DFT results

Within DFT (r2SCAN), Sr3Sc2Cu2O5Te2 (I4/mmm) is found to have an average volume per atom of 17.3 Å³ per atom.
Within PET-OMAD-S+D3(BJ) (machine-learned potential), RbScS2 (P63/mmc) is found to have an average volume per atom of 22.5 Å³ per atom. As measured, RbScS2 (R-3m) has a volume of 23.98 Å³/atom (293 K, diffraction).
Within MACE-MPA-0 (machine-learned potential), Mn2SnSi (Cmmm) (remark: doubtful: it relaxed to a cell whose proportions differ from the given one's by over 8%) is found to have an average volume per atom of 15.1 Å³ per atom.
tetragonal H4NI was studied in DFT (LDA), where its average volume per atom equals 12.3 Å³ per atom.
HfIn2Zn (I-4m2) was studied in r2SCAN+SOC, where its average volume per atom equals 20.3 Å³ per atom.
Ru2TaNbN4 (P3m1) was studied in DFT (r2SCAN), where its average volume per atom equals 12.5 Å³ per atom.
Within EAM (force field), Fe2Co3Ni (P4mm) is found to have an average volume per atom of 11.3 Å³ per atom.
KNaAg2C4N4 (P2/m) (at 8 GPa) was studied in DFT-PBEsol, where its average volume per atom equals 13.9 Å³ per atom.